crystal  symmetry  system  functional  remark  result  experimental value
NaLiZr₄N₆  #151  (2-1-14) surface plane  r2SCAN meta-GGA  -  ionization potential 4.08 eV  -
PaVO5  Pbcm  (031) surface  r2SCAN meta-GGA  -  ionization potential 7.14 eV  -
HfGe₃O₈  #13  -  r2SCAN meta-GGA  -  energy of formation -2.23 eV per atom  -
Al₂O₃  #162  -  r2SCAN meta-GGA  -  density 3.21 g/cm³; energy above competing phases 207 meV/atom; cohesive energy 6.24 eV/atom  Al2O3 (corundum, R-3c): density 4 g/cm³ (298 K); Al2O3 (phase not stated): cohesive energy 3076 kJ/mol, or 6.3761 eV per atom (298 K, standard enthalpy of atomisation)
Y₇As₃Se₆  #12  -  r2SCAN meta-GGA  -  bulk modulus 65 GPa  -
α-TiO  -  spin polarization neglected  r²SCAN+U  -  density 4.91 g/cm³; states at Fermi level 0.193 per eV per atom  TiO (α, monoclinic, C2/m): density 4.93 g/cm³ (theoretical density)
Ag₈Al₇MoF₃₂  #2  (1-11) surface plane  r2SCAN meta-GGA  -  surface energy 0.56 J/m²  -
Tl2Pt2O7  Fd-3m  -  the study of doping limits (r²SCAN, against HSE06's band edges)  -  p-type doping limit above the valence-band top 0.60 eV; n-type doping limit below the conduction-band bottom -1.01 eV  -
Hg₅Cd₁₂SnSe₆S₁₂  #8  -  r²SCAN+rVV10  -  energy of formation -0.57 eV per atom  -
Ac₃P₂S  #71  (103) surface plane  r²SCAN+rVV10  -  surface energy 0.79 J/m²  -
ScCo₃B₂  #191  -  r2SCAN meta-GGA  -  bulk modulus 226 GPa  -
Hg₂CdBe₃Te₆  #43  -  r²SCAN+rVV10  -  volume 27.7 Å³ per atom  -
InAlS3  P61  (10-11) surface  r2SCAN meta-GGA  -  surface energy 0.56 J/m²  -
TiSi₂  #141  -  r2SCAN meta-GGA  -  shear modulus 114 GPa; Young's modulus 267 GPa  TiSi2 (Fddd): shear modulus 116.9 GPa (single crystal, Hill average of Nakamura's measured elastic constants); TiSi2 (orthorhombic, Fddd): Young's modulus 270 GPa
La₂MnHfW₆O₂₄  #1  -  r2SCAN meta-GGA  the magnetic order is undecided  largest atomic moment 4.25 μB; magnetisation 0.12 T; lead of parallel spins over the best other order -1 meV per magnetic atom  -
Co2ZnGa4Ge  P2  (11-1) surface  r2SCAN meta-GGA  on the ZnGa2 side of (11−1), next to Co  energy of H2's fragments side by side in r2SCAN -0.30 eV  -
NaInSiO₃  #9  -  r2SCAN meta-GGA  -  density 4.02 g/cm³; energy above competing phases 105 meV/atom; cohesive energy 4.98 eV/atom  -
gamma-NaAlO₂  -  -  r2SCAN meta-GGA  -  net moment 0.00 μB per atom  -
K₅TlBi₄Se₂S₈  #166  v_Bi⁰, Bi-rich  r²SCAN+rVV10  -  defect formation energy 3.98 eV  -
Gd2Si2O7  Pnma  -  r2SCAN meta-GGA  the magnetic order is undecided  largest atomic moment 6.85 μB; magnetisation 0.00 T; lead of parallel spins over the best other order -1 meV per magnetic atom  -
CaMg4Te5  R-3m  -  HSE06 hybrid DFT  -  calculated band gap 1.39 eV  -
Ta₂NiRhBe₂  #63  (011) surface plane, spin polarization neglected  r2SCAN meta-GGA  -  surface energy 2.44 J/m²  -
PbGe₂O₆  #162  -  HSE06 hybrid DFT  -  calculated band gap 1.65 eV  -
Cs₇Zn₁₂GaSe₁₆  #1  (110) surface plane  r²SCAN+rVV10  -  surface energy 0.37 J/m²  -